crystal  symmetry  system  experimental value  theory  remark  volume [Å³ per atom]
Mg2PdAl  P4/mmm  -  -  LDA  -  16.4
Hg3Zn3Se4Te2  P3m1  ε_biax = +1% in the (0001) plane  -  PBEsol  -  27.6
Ni3As2O8  P-1  -  Ni3As2O8 (Cmce): volume 10.51 Å³/atom (diffraction)  HSE06  -  11.9
Pd2AuCuSn4  P-3m1  -  -  r²SCAN  -  20.3
Mg2ZrTiO6  R3  +2% biaxial strain in the (11-20) plane  -  SevenNet-0 (machine-learned potential)  -  11.5
AuCoO2  P63/mmc  under uniaxial strain of -0.75% in the [0001] direction  -  r2SCAN+rVV10  -  10.8
Lu2ScAlO6  C2/m  -  -  CAM-B3LYP  -  11.1
Mg2MoO4  C2/c  -  -  PBEsol  -  15.9
Hf3TiS2Se6  C2/m  -  -  r2SCAN+D3(BJ)  -  23.7
W2MoS4Te2  Cm  -  -  PET-MAD-S 1.6+D3(BJ) (machine-learned potential)  -  20.4
C15Bi2O15W3  P-1  -  volume 17.61 Å³/atom (diffraction)  rVV10  -  17.1
Cu5Zn4Pb  P4/mmm  -  -  PBEsol  -  13.9
MnAl  Pm-3m  +0.5% biaxial strain in the (110) plane  -  r²SCAN  -  14.0
MoPd5  Cmmm  -  -  MACE-MPA-0 (machine-learned potential)  -  15.3
Ba2IrPtIn4  Amm2  under uniaxial strain of +1% in the [010] direction  -  PBEsol  -  25.4
UPSe  P4/nmm  -  volume 21.30 Å³/atom (diffraction)  PET-OMat-S (machine-learned potential)  -  20.7
PbSn2HgSe4  P2/m  -  -  PBEsol  -  26.0
LaCuPb  P63mc  ε_biax = -1.5% in the (10-10) plane  -  PBEsol  -  24.0
defect pyrochlore PbSnO3  -  at a pressure of 4 GPa  PbSnO3 (Fd-3m) at ambient pressure: volume 15.39 Å³/atom (diffraction)  HISS  -  14.3
In2Al3N5  R3m  -  -  MACE-MPA-0 (machine-learned potential)  -  12.6
GaScO3  R3m  -  -  r²SCAN  -  11.6
Rh2Pd7  Fmmm  -  -  HSE06  doubtful  14.8
Be2CuGaTe4  I-42m  -  -  SevenNet-l3i5 (machine-learned potential)  -  25.7
VCrFe4Pt18  I4/mmm  -0.8% biaxial strain in the (001) plane  -  r²SCAN  not the ground state  14.6